Computed values

HSE06 predicts that GdCuGe (P6_3/mmc) has a theoretical band gap of 0.00 eV.

HSE06 gives Ca2PdSi (P2_1/m) a theoretical band gap of 0.00 eV.

r2SCAN gives Fr2YbF6 (P-62m) a theoretical band gap of 0.00 eV.

HSE06 predicts that RbLi2IBr2 (P2_1/m) has a theoretical band gap of 5.36 eV.

r2SCAN gives TbPS (Pnma) (remark: 4f levels left out) a theoretical band gap of 0.56 eV.

HSE06 gives CoPd2Au (P4/mmm) a theoretical band gap of 0.00 eV.

HSE06 predicts that W3Te2Se2S2 (P3m1) has a theoretical band gap of 0.18 eV.

HSE06 predicts that Cs3LaBi2Se6 (C2/m) has a theoretical band gap of 2.59 eV.

HSE06 predicts that MoSeI (F-43m) has a theoretical band gap of 1.72 eV.

HSE06 predicts that BiCuP2Se6 (R-3) has a theoretical band gap of 1.94 eV. As measured, BiCuP2Se6 (P-31c) has a band gap of 1.2 eV (powder, 295 K, diffuse reflectance).

HSE06 gives KNaSn2F6 (R3) a theoretical band gap of 5.08 eV.

r2SCAN gives CaCu3Ga5 (Cmcm) a theoretical band gap of 0.00 eV.

HSE06 predicts that ZnGa2Te2Se2 (P1) has a theoretical band gap of 2.10 eV.

HSE06 gives CrSnO2 (P6_3/mmc) a theoretical band gap of 0.00 eV.

HSE06 predicts that KAuH (C2/m) has a theoretical band gap of 1.40 eV.

HSE06 gives CoSO4 (P3_121) a theoretical band gap of 5.17 eV.